Computed values

Mo<sub>3</sub>S<sub>4</sub>Se<sub>4</sub>Sn in P3m1, trigonal, As<sub>S</sub> center (site 2 of 4), 1 of 12 replaced by SG4 (remark: doubtful: it includes the strain energy of another functional's geometry) -> substitutional energy 1.50 eV
HfSiTi(100) surface in P4/nmm, tetragonal, 11.2 Å thick film by r2SCAN meta-GGA -> surface energy σ 2.41 J/m²
Sc2PdAg in P4/mmm, (110) surface, 11.7 Å film by HSE06 hybrid DFT (remark: doubtful: it includes the strain energy of another functional's geometry) -> surface energy σ 1.24 J/m²
AsPt<sub>4</sub>S<sub>6</sub>Se<sub>5</sub>Zr<sub>2</sub> in P3m1, trigonal, middle one of the dopant pairs by HSE06+D3(BJ) (remark: doubtful: it includes the strain energy of another functional's geometry) -> energy change ΔE on forming the pair from isolated defects 0.102 eV
CdMgTe<sub>2</sub> in Pmn2<sub>1</sub>, orthorhombic, neutral V<sub>Cd</sub> center, 32-atom supercell by HSE06 hybrid DFT (remark: doubtful: the run may have ended in a false, metastable or unconverged electronic or spin state) -> calculated ε(lowest unoccupied) − ε(highest occupied) 0.000 eV
Cd2Zn4S3Se3 in Cm by HSE06 hybrid DFT -> strong-absorption onset (α = 10 μm⁻¹) 3.701 eV, spectral reflectance at 589 nm 18.83 %, index of refraction n for 589 nm light 2.533, imaginary part of the refractive index at 589 nm 0.003, index of refraction n for 193 nm light 2.989, imaginary part of the refractive index at 193 nm 1.709
IPZn in P2<sub>1</sub>/m, monoclinic by rev-vdW-DF2 -> a 4.105 angstrom, b 3.791 angstrom, density ρ 4.550 g/cm³, average nearest-neighbor distance 2.444 angstrom, mean bond length at the P site for 4-fold coordination 2.355 angstrom
trirutile O<sub>6</sub>Ta<sub>2</sub>V by r2SCAN meta-GGA (remark: not the ground state) -> atomic volume 11.5 Å³/atom; vs experiment: volume 11.05 Å³/atom (diffraction)
RbAg3Se2 in P-3m1 by DFT (PBEsol) -> bulk modulus 13 GPa
AgPd<sub>8</sub>ZnZr<sub>2</sub> in I4mm, tetragonal, dopants far apart by HSE06 hybrid DFT (remark: doubtful: it includes the strain energy of another functional's geometry) -> energy change ΔE on forming the pair from isolated defects -0.985 eV
Ir<sub>2</sub>RuSi<sub>2</sub>Ta in I4mm, tetragonal by HSE06 hybrid DFT -> atomic volume 13.6 Å³/atom
Cu<sub>2</sub>GeTe<sub>3</sub>(010) surface in Imm2, orthorhombic, 12.6 Å thick film by r2SCAN+SOC -> workfunction 4.65 eV
ClScSe, sheet by HSE12 -> ionisation energy 6.81 eV
Mo<sub>3</sub>O<sub>8</sub>Zn<sub>2</sub> in P6<sub>3</sub>mc, hexagonal, vanadium-on-zinc substitution (4-fold site), 1 of 4 replaced by vdW-DF-C09 (remark: doubtful: it includes the strain energy of another functional's geometry) -> substitutional energy -0.85 eV
Ag<sub>5</sub>MgPd<sub>6</sub>(010) surface in Cmmm, orthorhombic, 18.0 Å thick film by r2SCAN+D3(BJ)-ATM -> surface energy σ 1.55 J/m²
LaVO3 in Pnma, Cl substituting for O (5-fold site), 1 in 24 by DFT (PBEsol) (remark: not the ground state) -> substitutional energy 4.41 eV
LaMoO<sub>4</sub> in I4<sub>1</sub>/amd, tetragonal by AM05 -> net magnetization 0.16 μ_B/atom
MnPt<sub>2</sub>Ta(100) surface in I4/mmm, tetragonal, 5.8 Å thick film by r2SCAN meta-GGA -> workfunction 4.71 eV
Pt<sub>3</sub>V(0001) surface in P6<sub>3</sub>/mmc, hexagonal, 6.7 Å thick film by r2SCAN meta-GGA -> density of states N(E) averaged over approximately E<sub>F</sub> ± 0.2 eV 0.845 states/eV per atom, degree of spin polarisation around E<sub>F</sub> 42.17 %, maximum local spin moment 1.365 μ_B
Hg₄SSeTe₂ in #121, neutral mercury-on-sulfur antisite (Hg_S), 32-atom cell by mBEEF -> calculated ε(lowest unoccupied) − ε(highest occupied) 0.000 eV
AuHfTa(100) surface in P4/nmm, tetragonal, 10.3 Å thick film by r2SCAN+SOC (remark: doubtful: it includes the strain energy of another functional's geometry) -> surface energy σ 2.33 J/m²
AlCu<sub>2</sub>PtSc<sub>4</sub>(11-20) surface in R-3m, rhombohedral, 9.2 Å thick film by DFT (PBEsol) -> density of states N(E) averaged over approximately E<sub>F</sub> ± 0.2 eV 0.769 states/eV per atom
AuY<sub>3</sub>Zn<sub>2</sub> in P-3m1, trigonal, Ag<sub>Au</sub> center, 1 of 6 replaced by HSE06 hybrid DFT -> substitutional energy 1.12 eV
In<sub>7</sub>NiSe<sub>8</sub> in Cm, monoclinic, middle one of the dopant pairs by rVV10 -> calculated ε(lowest unoccupied) − ε(highest occupied) 0.000 eV